| crystal | symmetry | system | theory | calculated band gap [eV] | expt. |
|---|---|---|---|---|---|
| BaPb3 | R-3m | (0001) surface, 14.2 Å film | PBE+D3(BJ) | 0.00 | bulk BaPb3 (R-3m): band gap = 0 eV (a metal, no gap) |
| monoclinic Al3AuCo2CuIn3 | Pm, monoclinic | - | DFT (LDA) | 0.00 | - |
| monoclinic HfSe2SnTe2 | Pm, monoclinic | - | rev-vdW-DF2 | 0.00 | - |
| monoclinic BaCClNS (010) | P21/m, monoclinic | slab thickness = 4.6 Å | optB86b-vdW | 4.13 | - |
| trigonal BaO6Sb2 | P-31m, trigonal | - | PBE0@PBE | 5.22 | - |
| monoclinic Ca2N3V (001) | C2/c, monoclinic | slab thickness = 5.7 Å | DFT-PBE | 1.57 | - |
| rhombohedral C5GeSi4 | R3m, rhombohedral | - | SCAN | 2.04 | - |
| cubic Br12Cs4Pb3Sn | Im-3m, cubic | - | HSE06@PBE | 1.77 | - |